Na2CO3 (C2/m); PBE0; volume: 11.5 Å^3/atom; vs experiment: volume 11.39 Å³/atom (110 K, diffraction)